Computed values

HSE06@PBE run on MoSSe, sheet, both in-plane lattice constants changed by +6% (remark: doubtful) finished: electron affinity χ = 4.4 eV
SevenNet-0 (machine-learned potential) run on Sc3NiBC3 [Cm, #8] finished: formation enthalpy = -0.5 eV/atom
PBE run on Ba3Hf2SnO9 [P4/mmm] finished: electron effective mass = 0.43 m₀
PBE run on ordered In1.5Ga0.5O3 [R3, #146], [11-20]–[0001] shear strain: +3% finished: strain energy per atom = 2.024 meV per atom, shear stress = 1.739 GPa
rigid-ion Morse (force field) run on TiSi2O6 [C2, #5], (001) in-plane biaxial strain of +1.5% finished: strain energy per atom = 1.343 meV per atom, ⟨σ∥⟩ (tension positive) = 0.965 GPa
PBE+U run on Mg3CoGe2O8 [P21/c, #14] finished: formation enthalpy = -2.5 eV/atom
r2SCAN run on LiMgC12 [P6/mmm] finished: average DOS within approximately ±0.4 eV of the Fermi level = 0.145 states/eV per atom, isotropic shear modulus μ (Hill approximation) = 124.4 GPa, VRH Young's modulus = 300.2 GPa, C11 = 933.5 GPa, C12 = 145.5 GPa, C13 = 5.72 GPa
LDA run on CoNi2Si6 [Immm, #71], (001) in-plane biaxial strain of -1.5% finished: average DOS within approximately ±0.2 eV of the Fermi level = 0.139 states/eV per atom, strain energy per atom = 6.388 meV per atom, ⟨σ∥⟩ (tension positive) = -5.436 GPa
PBE run on GeSiN2O [Cm, #8], +3% uniaxial strain parallel to [010] finished: cell volume per atom = 13 A^3/atom
PBE run on silicon-III finished: bulk modulus K = 84 GPa [experimental value: bulk modulus 117 GPa (Si-III (bc8), pressure derivative fixed at 5, compression)]
HSE06 run on CaNa2ZrS4 [Pc, #7] finished: calculated minimum direct band gap = 2.750 eV
PBEsol run on InGaNSb [R3m, #160], (10-10) in-plane biaxial strain of +0.8% (remark: doubtful) finished: average vF = 4.131 10⁵ m/s, strain energy per atom = 0.938 meV per atom
PBE run on KGaSSe, sheet (remark: without LO-TO splitting) finished: highest optical phonon frequency at Γ = 181 cm-1
r2SCAN run on Na2ZnGe [Cmcm, #63], [010]–[100] shear strain: +1.2% (remark: doubtful) finished: average DOS within approximately ±0.2 eV of the Fermi level = 0.062 states/eV per atom
PBEsol run on Sc6FeSb2 [P-62m, #189], (0001) in-plane biaxial strain of -2% finished: cell volume per atom = 21 A^3/atom [experimental value: unstrained Sc6FeSb2 (P-62m): volume 21.81 Å³/atom (diffraction)]
LDA run on Cu2InGaO4 [C2/m, #12] (remark: doubtful) finished: harmonic mean of the directional hole effective masses = 1.703 m₀